First-principles data

orthorhombic bismuth sulfobromide (Pnma, orthorhombic) by DD-RSH-CAM with spin-orbit coupling -> computed smallest vertical gap relative to the band gap Eg, both from DD-RSH-CAM 0.09 eV
tetragonal MgPd (P4/mmm, tetragonal) by r2SCAN meta-GGA -> bulk resistivity at room temperature 4.5 uOhm cm
orthorhombic SrHgGeSe4 (Ama2, orthorhombic) by r2SCAN meta-GGA -> magnetic moment per atom 0.00 μB/atom
hexagonal BaCu2Si (P63/mmc, hexagonal) by r2SCAN+rVV10, for the best-conducting or the mean polarisation (remark: above a zero of ε1 at 3.18 eV that is too damped to count) -> first plasmon energy Ep (best-conducting or mean polarisation) 11.03 eV
orthorhombic HoScNb2C4 (Imma, orthorhombic) by r2SCAN meta-GGA -> formation energy per atom -0.66 eV per atom
tetragonal CaPb2Sn (P4/mmm, tetragonal) by r2SCAN meta-GGA -> formation energy per atom -0.38 eV per atom
monoclinic NaAsTe2 (P21, monoclinic) by r2SCAN+rVV10 -> volume per atom 29.7 Å³ per atom
orthorhombic Cd(NO3)Br (Pna21, orthorhombic) by r2SCAN+rVV10 -> frequency of the lowest-lying optic mode at the zone centre 27 cm⁻¹, highest Γ-point phonon frequency including LO–TO splitting 1486 cm⁻¹
monoclinic antimony trioxide (P21, monoclinic) by HSE06 hybrid DFT -> computed minimum direct energy gap 3.91 eV [measured: Sb2O3 (Pccn): optical gap 3.32 eV (taking the transition as direct, at an unstated temperature, by diffuse reflectance, on a powder)]
cubic TiCu2Zn (Fm-3m, cubic) by DFT (PBEsol) -> logarithmically averaged phonon energy ħω_log 14.7 meV, λ × mean-squared phonon energy 88 meV², thermodynamic critical magnetic field at 0 K 0 mT
trigonal rubidium germanium chloride (P-3m1, trigonal) by r2SCAN+rVV10 -> formation energy per atom -1.51 eV per atom
trigonal bismuth sulfide (P-3m1, trigonal) by r2SCAN+rVV10 -> volume per atom 26.5 Å³ per atom [measured: Bi2S3 (Pnma): volume 24.91 Å³/atom (diffraction)]